Computed values

PET-OMat-S (machine-learned potential) run on NbAs (I41md, No. 109), -1% biaxial strain in the (110) plane finished: mean atomic volume = 18 Å³/atom; vs observed: unstrained NbAs (I41md): volume 17.39 Å³/atom (diffraction)